Formula & Symmetry & Case & Theory & Remark & Result & lab value \\
\hline
SrHfPtAs2 & I-4m2, tetragonal & - & PBEsol & - & elastic stiffness constant C44 6.97 GPa; Poisson's ratio (Hill) 0.396; isotropic aggregate VP 3.196 km s⁻¹; polycrystalline shear wave velocity 1.329 km s⁻¹; elastic Debye temperature θD 159.8 K & - \\
KLiTa2O6 & Fm-3m, cubic & - & r2SCAN & - & volume per atom 12.4 Å^3/atom & - \\
zincblende GaN & F-43m, cubic & uniaxially strained by +0.75% along [111] & WC & - & calculated lowest direct band-gap energy E_dir 1.607 eV & unstrained GaN (zincblende, F-43m): band gap 3.3 eV (0 K, direct) \\
HfLi2 & P6/mmm, hexagonal & - & r2SCAN & - & E_f 0.41 eV atom⁻¹ & - \\
Ga2Sb2SeSTe4 & P2/m, monoclinic & - & r2SCAN+D3(BJ) & doubtful & electronic density of states near the Fermi level (within about 0.2 eV) 0.386 states/eV per atom & - \\
Mo2N & P63/mmc, hexagonal & - & r2SCAN & - & volume per atom 12.0 Å^3/atom & Mo2N (I41/amd): volume 11.76 Å³/atom (diffraction) \\
SiC2N4 & Pn-3m, cubic & pressure: 1 GPa & r2SCAN+D4 & - & static relative permittivity 4.5 & - \\
FrLuSe2 & R-3m, rhombohedral & (10-10)-plane biaxial strain: +1.6% & r2SCAN+SOC & - & E_strain 4.191 meV atom⁻¹; average in-plane stress (tensile positive) 1.283 GPa & - \\
SrCuSeF & P4/nmm, tetragonal & - & HISS & - & calculated VBM–CBM gap 2.95 eV & SrCuSeF (P4/nmm): band gap 2.8 eV (film, UV-vis-NIR optical transmission) \\
CdPb3S3Se & Pmmm, orthorhombic & - & mBEEF & - & volume per atom 26.0 Å^3/atom & - \\
BeTe & F-43m & -1% uniaxial strain along [001] & SCAN & - & volume per atom 22.3 Å^3/atom & - \\
Mg6Bi2N & Fm-3m, cubic & - & WC & - & calculated VBM–CBM gap 0.00 eV & - \\
In2AlGa3N6 & P1 & - & GFN1-xTB (tight binding) & without LO-TO splitting & highest-frequency Γ mode without LO–TO splitting 509 cm^-1 & - \\
YMnIrGe2 & F222 & - & r2SCAN & - & net magnetic moment μ 0.70 μ_B/atom & - \\
CuCrSe2 & R3m, rhombohedral & - & r2SCAN & without LO-TO splitting & highest-frequency Γ mode without LO–TO splitting 287 cm^-1 & - \\
VRh & P4/mmm & - & HSE06 & - & lowest zone-centre optic mode frequency (negative when imaginary) 182.7 cm^-1 & - \\